Simulation summary

Ge3As4 (P-43m) by r2SCAN+rVV10 → crystallographic density D_x 5.35 g/cm^3, cohesion energy 3.50 eV atom⁻¹
trigonal K₂Li(BF₄)₃ (P-3c1, trigonal) by r2SCAN+rVV10 → V/N 13 Å³/atom
double perovskite Ba₂ScTaO₆ by r2SCAN meta-GGA → crystallographic density D_x 7.09 g/cm^3, formation energy ΔE_cp relative to the most competing phases -103 meV/atom, cohesion energy 6.81 eV atom⁻¹
orthorhombic Mg₄AuHg (Pmc2₁, orthorhombic) by r2SCAN meta-GGA → crystallographic density D_x 6.91 g/cm^3, formation energy ΔE_cp relative to the most competing phases 3 meV/atom, cohesion energy 2.16 eV atom⁻¹, DOS(E_F) 0.26 per eV per atom
trigonal AgScS₂ (P3m1, trigonal) by DD-r2SCANH with spin-orbit coupling → DD-r2SCANH minimum direct gap minus fundamental gap 0.53 eV
orthorhombic LiZr₂N₃ (Immm, orthorhombic) by r2SCAN meta-GGA → crystallographic density D_x 5.47 g/cm^3, cohesion energy 6.26 eV atom⁻¹
trigonal RePt₆Cu₂ (P-3m1, trigonal) by DFT (PBEsol) → E_form -0.1 eV atom⁻¹
Cs4SnSiP4 (I222) by r2SCAN+rVV10 → total magnetic moment per atom 0.0 μ_B/atom
cubic MgIrSn (F-43m, cubic) by r2SCAN, Reuss's bound at 300 K → bulk modulus (Reuss bound) at room temperature calculated with r²SCAN 110.2 GPa
tetragonal HoAlSiO (P4/nmm, tetragonal), temperature: 300 by DFT (PBEsol) → undoped Seebeck coefficient at room temperature on which both scattering models agree 0 μV/K
carrollite (CuCo₂S₄) by r2SCAN meta-GGA → V/N 15 Å³/atom; vs observed: volume = 15.14 Å³/atom (diffraction)
orthorhombic ThCr₂B₆ (Immm, orthorhombic) by r2SCAN meta-GGA → V/N 9 Å³/atom; vs observed: volume = 9.67 Å³/atom (diffraction)
La4As3 (I-43d) by r2SCAN meta-GGA → V/N 28 Å³/atom
tetragonal Li₃VS₄ (I-42m, tetragonal) by r2SCAN+rVV10 → calculated Kane energy at the minimum direct band gap 0.17 eV
tetragonal Y₂O₂Te (I4/mmm, tetragonal) by r2SCAN+rVV10 → E_form -3.3 eV atom⁻¹
vacancy-ordered double perovskite Rb₂TeCl₆ (Fm-3m, cubic) by r2SCAN+rVV10 with independent particles and HSE06's gap, at long wavelengths → static birefringence Δn (IPA) 0.000, static refractive index in the independent-particle approximation 2.00; vs observed: refractive index = 1.867 (K2PtCl6 type, at 589 nm)